DFT results

According to MACE-MPA-0 (machine-learned potential), intermetallic Ta6HfRu (No. 47) has an atomic volume of 17.9 Å3/atom.
At the DFT (PBEsol) level, intermetallic TaTiMoPd (No. 99) shows an atomic volume of 15.8 Å3/atom.
At the PET-MAD-S 1.6 (machine-learned potential) level, K5AgO2Se (No. 123) shows an atomic volume of 28.2 Å3/atom.
As measured, unstrained CrSi (P213) has a volume of 12.33 Å³/atom (diffraction). According to DFT (PBEsol), chromium monosilicide (No. 198) (-1.5% axial strain in the [110] direction) has an atomic volume of 11.7 Å3/atom.
At the rev-vdW-DF2 level, 4H-tin disulfide (-2% axial strain in the [11-20] direction) shows an atomic volume of 22.9 Å3/atom.
At the DFT (r2SCAN) level, TaWS5 (C2/c) (at 3 GPa) shows an atomic volume of 20.8 Å3/atom.
According to DFT (r2SCAN), PtPdIn4 (P4/mmm) has an atomic volume of 21.9 Å3/atom.
At the HISS+SOC level, the tantalum cobalt silicide TaCoSi (No. 166) shows an atomic volume of 14.8 Å3/atom.